DFT results

When Ca<sub>3</sub>GeS (Imma) (-3% [010] uniaxial strain) is calculated with DFT (PBEsol), the volume per atom is 27 Å3/atom.
We ran SevenNet-0 (machine-learned potential) on K<sub>3</sub>Cu<sub>3</sub>As<sub>2</sub> (R-3m) and found that its volume per atom is 25 Å3/atom.
We ran DFT (PBEsol) on GaAlAs<sub>2</sub> (P3m1) and found that its volume per atom is 23 Å3/atom.
When CdHg2Te3 (Imm2) is calculated with PET-OMat-S (machine-learned potential), the volume per atom is 37 Å3/atom.
When W<sub>5</sub>Ge<sub>3</sub> (I4/mcm) is calculated with DFT (PBEsol), the volume per atom is 15 Å3/atom.
We ran PET-OMat-S (machine-learned potential) on V4C3N (Pm-3m) and found that its volume per atom is 9 Å3/atom.
We ran DFT (PBE) on Sm<sub>2</sub>Mn<sub>17</sub>C<sub>3</sub> (R-3m) and found that its volume per atom is 12 Å3/atom.
We ran PBE+D3(BJ) on InGaZnO<sub>4</sub> (R3m) (+1% [11-20] uniaxial strain) and found that its volume per atom is 12 Å3/atom.
We ran DFT (PBEsol) on Ba<sub>2</sub>Hf<sub>2</sub>Se<sub>3</sub>Te<sub>3</sub> (P-6m2) (pressurized to 2 GPa) and found that its volume per atom is 29 Å3/atom.
We ran DFT-LDA on MnRh<sub>3</sub>B<sub>2</sub>C<sub>2</sub> (P-6m2) (-1.2% [0001] uniaxial strain) and found that its volume per atom is 9 Å3/atom.
We ran DFT (PBEsol) on In<sub>5</sub>N<sub>2</sub>P<sub>3</sub> (Cm) (-1% isotropic strain within the (11-20) plane) and found that its volume per atom is 21 Å3/atom.
When α-CTa2 (P-3m1) is calculated with DFT (PBEsol), the volume per atom is 14 Å3/atom. In the lab, it shows a volume of 13.77 Å³/atom (293 K, diffraction).
When SnSi<sub>2</sub>CGe<sub>2</sub> (Cm) (+1.2% isotropic strain within the (001) plane) is calculated with DFT (PBE), the volume per atom is 20 Å3/atom.
When B2 CuZn is calculated with WC, the volume per atom is 12 Å3/atom. Measurements on it find a volume of 12.77 Å³/atom (diffraction).
We ran r2SCAN+rVV10 on YScInN3 (Imm2) and found that its volume per atom is 13 Å3/atom.
We ran r2SCAN+rVV10 on Cd<sub>3</sub>SeTe<sub>2</sub> (Imm2) (+1.5% isotropic strain within the (010) plane) and found that its volume per atom is 33 Å3/atom.